- Ca2Au2Cu (space group Immm), (100) surface, 6.3 Å film: r2SCAN (remark: doubtful) density of states within about 0.2 eV of the Fermi level 0.605 states/eV per atom
- Al3NbTi2 (space group P-3m1, no. 164), (11-20) slab, 6.8-Å-thick slab: BEEF-vdW density of states within about 0.2 eV of the Fermi level 1.001 states/eV per atom
- Al2NiSc (space group Cmcm, no. 63), (001) slab, 16.6-Å-thick slab: HSE06 density of states within about 0.2 eV of the Fermi level 0.328 states/eV per atom
- La3PSe2 (space group C2/m), (010) surface, 19.1 Å film: HSE06 density of states within about 0.2 eV of the Fermi level 0.396 states/eV per atom
- PtMnGe (space group P-6m2, no. 187), (11-20) slab, 10.6-Å-thick slab: PBEsol density of states within about 0.2 eV of the Fermi level 0.563 states/eV per atom, spin polarisation near the Fermi level -31.10 %, largest spin moment on one atom 3.735 μB
- Ga3CrTi4 (space group I4/mmm, no. 139): AM05 density of states within about 0.2 eV of the Fermi level 0.765 states/eV per atom
- SrCaAuAl (space group Amm2): r2SCAN density of states within about 0.2 eV of the Fermi level 0.793 states/eV per atom, mean Fermi velocity 4.413 10⁵ m/s
- gamma′-trinickel aluminide (space group Pm-3m, no. 221), (311) slab, 6.4-Å-thick slab: HSEsol density of states within about 0.2 eV of the Fermi level 0.271 states/eV per atom, spin polarisation near the Fermi level 26.91 %, largest spin moment on one atom 0.874 μB
- In2PdCa (space group Cmcm, no. 63), (001) slab, 11.6-Å-thick slab: vdW-DF3-opt1 density of states within about 0.2 eV of the Fermi level 0.559 states/eV per atom
- RuLa2Ca (space group C2/m, no. 12), (100) slab, 18.8-Å-thick slab: rev-vdW-DF2 density of states within about 0.2 eV of the Fermi level 0.775 states/eV per atom
- In3Zr5, (110) slab, thickness ≈ 8 Å, indexed as {101} in the underlying tetragonal cell, Ga substituted for the outermost In: r2SCAN density of states within about 0.2 eV of the Fermi level 1.259 states/eV per atom
- Bi2AuMg6 (space group P-62m, no. 189), (10-10) slab, 19.8-Å-thick slab: r2SCAN density of states within about 0.2 eV of the Fermi level 0.143 states/eV per atom
- HfNi7As2 (space group I4/mmm), (100) surface, 5.6 Å film: r2SCAN+SOC density of states within about 0.2 eV of the Fermi level 0.659 states/eV per atom
- GaZnMg (space group P-6m2, no. 187), (11-20) slab, 6.5-Å-thick slab: PBEsol density of states within about 0.2 eV of the Fermi level 0.399 states/eV per atom
- La4In2O (space group I4/mmm), (100) surface, 9.8 Å film: r2SCAN density of states within about 0.2 eV of the Fermi level 0.805 states/eV per atom
- Au2U (space group P6/mmm, no. 191): rVV10 (remark: not the ground state) density of states within about 0.2 eV of the Fermi level 1.603 states/eV per atom, mean Fermi velocity 1.997 10⁵ m/s, spin polarisation near the Fermi level 66.53 %, largest spin moment on one atom 1.938 μB; vs observed: ordered moment = 1 μB (for U, 2 K, magnetometry and neutron diffraction)
- Ni2CoMo3Si3 (space group Imm2, no. 44), (010) slab, 6.1-Å-thick slab: MS-B86bl density of states within about 0.2 eV of the Fermi level 0.660 states/eV per atom
- Ti4Nb4Ir (space group I4/mmm): LDA density of states within about 0.2 eV of the Fermi level 1.479 states/eV per atom
- TiCoScSi2 (space group C2/m, no. 12), (010) slab, 7.7-Å-thick slab: HSE06 density of states within about 0.2 eV of the Fermi level 0.538 states/eV per atom
- silver, (311) slab, 4.9-Å-thick slab: r2SCAN density of states within about 0.2 eV of the Fermi level 0.294 states/eV per atom
- Ta2VFe (space group Fm-3m), (110) surface, 10.8 Å film: HSE06 density of states within about 0.2 eV of the Fermi level 0.616 states/eV per atom
- Nb2YB6 (space group P6/mmm, no. 191), (10-10) slab, 4.7-Å-thick slab: r2SCAN density of states within about 0.2 eV of the Fermi level 0.500 states/eV per atom
- Bi4Sc5Te (space group I4/m, no. 87): HSE06 density of states within about 0.2 eV of the Fermi level 0.242 states/eV per atom
- ordered Mg0.75Zn0.25Au (space group P4/mmm, no. 123), (110) slab, 9.2-Å-thick slab: rev-vdW-DF2 density of states within about 0.2 eV of the Fermi level 0.312 states/eV per atom